Simulation summary

When Be$_2$Zn$_2$Te$_3$Se (C2, no. 5) is calculated with DFT (PBEsol), the volume is 23.3 Å³ per atom. When CaZrN2 (R-3m) is calculated with r2SCAN meta-GGA, the volume is 13.3 Å³ per atom. We ran DFT (PBEsol) on Ga$_4$Se$_7$S (P1, no. 1) and found that its volume is 23.9 Å³ per atom. When MgCuZn3O5 (Imm2) is calculated with SevenNet-l3i5 (machine-learned potential), the volume is 12.2 Å³ per atom. We ran DFT (PBEsol) on Sc2Si3 (Fdd2) and found that its volume is 16.1 Å³ per atom. We ran HSE03 on GeSn$_6$C (P3m1, no. 156) (-1.2% biaxial strain in the (0001) plane) and found that its volume is 28.1 Å³ per atom. When magnesium gallium selenide (P-42m, no. 111) is calculated with HISS, the volume is 25.2 Å³ per atom. We ran DFT (PBEsol) on MgIn$_2$GeN$_4$ (I-42m, no. 121) and found that its volume is 13.6 Å³ per atom. We ran r²SCAN+D3(BJ) on carbon dioxide (Pnma, no. 62) (at 2 GPa) and found that its volume is 12.2 Å³ per atom. Experiment gives CO2 (Pa-3) at ambient pressure a volume of 14.82 Å³/atom (150 K, diffraction). We ran r²SCAN-L on Ga$_3$AlN$_3$As (Pm, no. 6) and found that its volume is 13.7 Å³ per atom. We ran r2SCAN meta-GGA on alpha-tin(II) sulfide (Pnma, no. 62) (-2% biaxial strain in the (100) plane) and found that its volume is 24.9 Å³ per atom. Experimentally, unstrained SnS (Pnma) has a volume of 24.31 Å³/atom (diffraction). We ran HSE06 hybrid DFT on Sc$_2$NO (C2/m, no. 12) and found that its volume is 11.1 Å³ per atom. We ran SCAN+rVV10 on Na$_4$Br$_3$F (Pm-3m, no. 221) and found that its volume is 22.9 Å³ per atom. We ran r²SCAN+rVV10 on Pb$_6$HgS$_6$Se (R3m, no. 160) and found that its volume is 32.9 Å³ per atom. We ran optB88-vdW on WAlSe$_4$ (Cmmm, no. 65) and found that its volume is 22.8 Å³ per atom. We ran PET-OMat-S+D3(BJ) (machine-learned potential) on magnesium telluride (R-3m, no. 166) (+1% uniaxial strain along [11-20]) and found that its volume is 31.8 Å³ per atom. In experiments on unstrained MgTe (P63mc), the volume is 33.00 Å³/atom (diffraction).